Compound, Space group, System, experimental value, Theory, Remark, Highest phonon wavenumber at q = 0 (without LO–TO splitting) [cm^-1]
InAgO, P4/mmm, -, -, MACE-MPA-0 (machine-learned potential), without LO-TO splitting, 248
cubic boron arsenide, F-43m, (001) plane strained biaxially by -2.4%, "unstrained BAs (zinc blende, F-43m): highest zone-centre phonon 698 cm⁻¹ (single crystal, 294 K, Raman spectroscopy)", LAK, without LO-TO splitting, 729
Ta2NbW2C5, C2/m, -, -, PET-OMAD-S (machine-learned potential), without LO-TO splitting, 690
Li4NaF5, I4/mmm, -, -, SevenNet-l3i5 (machine-learned potential), without LO-TO splitting, 522
PdAu2In2Sb, P-4m2, -, -, PET-MAD-S 1.6 (machine-learned potential), without LO-TO splitting, 159
Mo2CrN3, R-3c, -, -, MACE-MPA-0 (machine-learned potential), without LO-TO splitting, 623
MgZnO2, P-6m2, (10-10) plane strained biaxially by -1.5%, -, PBEsol, without LO-TO splitting, 511
HfSSe, P2/m, "uniaxial [001] strain of +1%, laterally clamped", -, PBE+D3(BJ), without LO-TO splitting, 309
CLYC (CLYC), -, uniaxial strain ∥ [110]: -1%, -, r2SCAN, without LO-TO splitting, 282
PtPdNi2, C2/m, -, -, SevenNet-0 (machine-learned potential), without LO-TO splitting, 242
TiSnSi2O8, P-4m2, -, -, LDA, without LO-TO splitting, 1165
HfNbNi2, P4/mmm, pressure: 9 GPa, -, PET-OMat-S (machine-learned potential), without LO-TO splitting, 217